Computed values

According to PBEsol, tetragonal Lu₂ScAlO₆ in #123 (lattice fixed to that of La₂ScAlO₆) has a calculated smallest direct gap of 2.401 eV.
At the PBE+U level, tetragonal LuEuAu₂In in #136 shows an enthalpy of formation of -0.7 eV per atom.
At the CHGNet 0.3.0+D3(BJ) (machine-learned potential) level, NaLi3Ta2Nb2O12 in Cm (+1.5% biaxial strain in the (001) plane) shows an elastic strain energy of 2.430 meV atom⁻¹ and an avg. in-plane stress (+ = tension) of 1.642 GPa.
At the PBEsol level, trigonal HgCdSTe in #156 (+0.75% [11-20] uniaxial strain) shows a frequency of the lowest Γ-point optical mode (negative values denote imaginary frequencies) of 23.51 1/cm.
According to optB88-vdW, cubic Na₂Cd₃Se₄ in #215 has a hole conductivity effective mass (directional harmonic mean) of 0.291 mₑ.
At the PBEsol level, Li4MoCrO8 in Amm2 (-1.6% uniaxial strain along [010]) shows a longest O–X distance (X = first-shell neighbor) of 2.031 Å and a mean lateral strain ε_lat of 0.326 %.
According to PBE, cubic lithia in #225 (biaxially strained by +1.6% in the (111) plane, cell otherwise fixed) has a calculated bandgap of 4.9 eV. Measurements on unstrained Li2O (Fm-3m) find a band gap of 8.0 eV (single crystal).
At the PBE level, rhombohedral Sc₃Al₂N₅ in #166 (biaxially strained by +2.4% in the (0001) plane, cell otherwise fixed) shows an electron effective mass m* of 0.36 mₑ.
According to r2SCAN, trigonal NbMoN₂ in #164 (+3% strain along [0001], no Poisson relaxation) has a density of electronic states g(E) within roughly 0.2 eV on either side of the Fermi level of 0.413 states/eV per atom.
According to PBEsol, Mg5Se4Te in I-4m2 has an electron effective mass m* of 0.19 mₑ.
According to PBE+D3(BJ), tetragonal copper indium oxide in #99 has an average volume per atom of 12 Å^3/atom. In experiments on CuInO2 (R-3m), the volume is 13.60 Å³/atom (diffraction).
At the PBEsol level, hexagonal ScTaCO in #187 shows an enthalpy of formation of -1.6 eV per atom.
At the CHGNet 0.3.0 (machine-learned potential) level, Hg-1223 (HgBa₂Ca₂Cu₃O₈) (biaxially strained by -0.75% in the (100) plane) shows an average volume per atom of 15 Å^3/atom.
According to PBEsol, rhombohedral LiNbS₃ in #148 (+1.5% strain along [1-100], no Poisson relaxation) (remark: doubtful) has an electron effective mass m* of 0.88 mₑ.
According to SevenNet-0 (machine-learned potential), tetragonal Ca₂ZrTiO₆ in #123 (remark: without LO-TO splitting) has a top zone-centre optical mode of 801 1/cm.
According to MACE-MPA-0 (machine-learned potential), trigonal SnGeSi₄ in #156 has an average volume per atom of 23 Å^3/atom.
At the SCAN level, PtPb4 in P4/nbm (at 4.5 GPa) shows a calculated bandgap of 0.0 eV. Experiment gives PtPb4 (P4/nbm) at ambient pressure a band gap of 0 eV (a metal, no gap).
At the LDA level, tetragonal Sc₂Ga₂AlN₅ in #119 (remark: doubtful: it includes the strain energy of another functional's geometry) shows an enthalpy of formation of -1.4 eV per atom.
At the MACE-MPA-0 (machine-learned potential) level, CaPbO3 in Pm-3m shows an average volume per atom of 15 Å^3/atom.
At the LDA level, orthorhombic MoSnO₄ in #65 shows a magnetic moment per atom of 0.0 μ_B/atom.
At the LDA level, tetragonal RbCuAlN₂ in #115 (biaxially strained by -0.5% in the (001) plane) shows a density of electronic states g(E) within roughly 0.2 eV on either side of the Fermi level of 0.346 states/eV per atom, a near-E_F spin polarization of 26.08 % and a maximum local spin moment of 0.325 Bohr magnetons.
At the PBE level, orthorhombic In₂PAs in #25 shows a lattice parameter along the a axis of 4.296 Å, a unit cell dimension b of 4.296 Å, a c-axis lattice parameter of 18.21 Å, a calculated density of 4.974 g/cc and an average nearest-neighbor distance of 2.620 Å.
According to HSE06@PBE, tetragonal RbYHf₂O₆ in #123 (lattice fixed to that of KYHf₂O₆) has a calculated bandgap of 4.9 eV.
At the PBEsol level, monoclinic SnSi₃O₈ in #5 shows a frequency of the lowest Γ-point optical mode (negative values denote imaginary frequencies) of 62.20 1/cm.